Calculated properties

In experiments on C17H15NO4 (P1) at ambient pressure, the volume is 10.02 Å³/atom (293 K, diffraction). When C17H15NO4 [P1] (at 6 GPa) is calculated with PET-OMat-S+D3(BJ) (machine-learned potential), the volume is 8 Å3/atom. We ran DFT-LDA on ZnAl4As4S [R3m] (-3.6% biaxial strain in the (0001) plane, other dimensions held) and found that its mh* (harmonic average over directions) is 0.311 m₀. When Ru3Pt [Imm2] is calculated with SevenNet-0 (machine-learned potential), the volume is 14 Å3/atom. When ScAl2B5N8 [P3m1] is calculated with r2SCAN+D3(BJ), the density of states within about 0.4 eV of the Fermi energy is 0.086 states/eV per atom. When Li2TlAsS4 [I-42m] (+0.5% biaxial strain in the (100) plane) is calculated with DFT (PBEsol) (remark: doubtful), the mh* (harmonic average over directions) is 0.697 m₀. When NiCu3Al [I4mm] is calculated with RPA@PBEsol (remark: doubtful: it includes the strain energy of another functional's geometry), the E_f is -0.1 eV/atom. We ran DFT (PBEsol) on HgPb3S3Se [R3m] and found that its E_f is -0.4 eV/atom. When In4SnC2Se [P-6m2] is calculated with PET-OMat-S (machine-learned potential), the G_VRH is 32.37 GPa, the modulus of elasticity (Hill average) is 84.06 GPa, the C11 is 130.0 GPa, the C12 is 45.91 GPa, the C13 is 36.70 GPa and the C33 is 127.5 GPa. We ran DFT (r2SCAN) on K2ZrCl4Br2 [I4/m] and found that its C33 is 24.45 GPa, its C44 is 6.82 GPa, its ν (Hill average) is 0.286, its polycrystalline P-wave velocity is 2.712 km/s, its S-wave velocity of the polycrystalline material is 1.486 km/s and its elastic-constant Debye temperature TD is 158.6 K. When Mo2InC (molybdenum indium carbide) [R3m] is calculated with DFT (PBEsol), the volume is 14 Å3/atom. We ran DFT (PBEsol) on ordered Ta0.5Nb0.5VO3 [R3] and found that its computed VBM–CBM gap is 0.0 eV. When Ba2RuHgN (barium ruthenium mercury nitride) [P4/mmm] is calculated with r2SCAN+SOC, the density of states within about 0.2 eV of the Fermi energy is 0.519 states/eV per atom. When the Ru-Ag-Cu compound RuAg2Cu3 [P3m1] (+2.4% biaxial strain in the (0001) plane) is calculated with PBEsol+DMFT, the long-time d-shell moment in the paramagnet (maximum over sites) is 0.495 μ_B, the maximum short-time (τ = 0) d-shell moment is 1.599 μ_B and the quasiparticle mass enhancement is 1.374. We ran DFT (PBEsol) on ordered Mg0.25Zn0.75S0.5Te0.25Se0.25 [Pm] and found that its CBM effective mass is 0.15 m₀. When C13H6Se12 [P-1] is calculated with TM (remark: doubtful: it includes the strain energy of another functional's geometry), the E_f is 0.4 eV/atom. When ordered PbMg2S0.5Se2.5 [P3m1] (on the lattice of Pb2Cd4SSe5) is calculated with DFT (r2SCAN), the mh* (harmonic average over directions) is 1.381 m₀. We ran DFT (PBEsol) on Cd2Sn2HgTe5 (cadmium tin mercury telluride) [Cm] and found that its lattice parameter a is 13.63 angstrom, its unit cell dimension b is 6.095 angstrom, its cell parameter along the c axis is 9.647 angstrom, its ρ is 7.608 g/cm^3, its ⟨dNN⟩ is 3.010 angstrom and its β (conventional cell) is 134.9 degrees. We ran DFT (PBEsol) on AgBC4PN3 [R3m] (-1.2% uniaxial strain along [11-20]) (remark: doubtful) and found that its mh* (harmonic average over directions) is 2.086 m₀. When Sb4Se3 [R-3m] (+1.5% biaxial strain in the (0001) plane) is calculated with B1WC (remark: doubtful: the k-points may have missed a band edge, or a crossing of bands), the computed lowest direct band-gap energy E_dir is 0.411 eV. We ran BLYP on the Fe-Pt-Pd-Ni compound Fe5Pt2PdNi2 [P4/mmm] and found that its density of states within about 0.2 eV of the Fermi energy is 0.686 states/eV per atom, its spin polarization ratio near the Fermi energy is -52.37 % and its highest spin magnetic moment among all atomic sites is 2.782 μ_B. We ran LDA (VWN) on TiS2 [Pa-3] and found that its density of states within about 0.4 eV of the Fermi energy is 0.692 states/eV per atom. When LiAgHgSiTe4 [Pc] is calculated with DFT (PBEsol), the ρ is 5.880 g/cm^3, the ⟨dNN⟩ is 2.602 angstrom, the lattice parameter a is 7.279 angstrom, the unit cell dimension b is 7.636 angstrom, the cell parameter along the c axis is 11.30 angstrom and the β (conventional cell) is 129.8 degrees. We ran r2SCAN+SOC on Sc8SnPb3N2 (scandium tin lead nitride) [Amm2] and found that its density of states within about 0.4 eV of the Fermi energy is 0.629 states/eV per atom. When Ba2RuFeO6 (barium ruthenium iron oxide) [Fm-3m] (-1.5% uniaxial strain along [111]) is calculated with DFT (r2SCAN), the highest spin magnetic moment among all atomic sites is 4.034 μ_B, the strain energy Es is 2.571 meV/atom and the σ (uniaxial, tension positive) is -3.987 GPa. When unstrained C7H5NO5 (P-1) is measured, the volume is 10.21 Å³/atom (298 K, diffraction). When C7H5NO5 [P-1] (-0.8% biaxial strain in the (100) plane) is calculated with r2SCAN+D3(BJ), the volume is 10 Å3/atom. When Y2CoCrO6 (yttrium cobalt chromium oxide) [R-3] (on the lattice of La2CoCrO6) is calculated with hybrid DFT (HSE06), the computed VBM–CBM gap is 3.4 eV. When the V-Mo-Ni compound V2MoNi [P4/mmm] (at 3 GPa) is calculated with HSE12s (remark: doubtful), the ⟨vF⟩ is 3.280 10⁵ m/s. We ran DFT (PBEsol) on Pt2CuAl [Cmmm] and found that its density of states within about 0.2 eV of the Fermi energy is 0.295 states/eV per atom, its ⟨vF⟩ is 7.626 10⁵ m/s, its G_VRH is 83.68 GPa, its modulus of elasticity (Hill average) is 222.7 GPa, its relative total energy (P4/mmm phase taken as zero) is 48.43 meV/atom and its ν (Hill average) is 0.331. When InGaMgO4 [R3m] is calculated with r2SCANh, the computed VBM–CBM gap is 3.5 eV. When the Hf-Zr-Li compound HfZr2Li3 [I4/mmm] is calculated with DFT (PBEsol), the volume is 18 Å3/atom. When ZrSn2S6 (zirconium tin sulfide) [P-31m] (P-31m order with 33% unlike pairs) is calculated with r2SCAN50 (remark: doubtful: it includes the strain energy of another functional's geometry), the energy relative to the P-31m ordering with 67% unlike pairs is -35.70 meV/atom. We ran MACE-MPA-0 (machine-learned potential) on YHf2Al4 [I4/mmm] and found that its lowest ω_opt(Γ) (< 0 if imaginary) is 50.78 cm^-1.